Computed values

trigonal Mn2Ga2S5 [P-3m1, no. 164] / r²SCAN+rVV10 / volume 19.8 Å³/atom
triclinic (CH7N4)(C3H2O5N5) [P-1, no. 2] / r²SCAN+rVV10 / volume 8.7 Å³/atom [experiment: volume = 9.14 Å³/atom (150 K, diffraction)]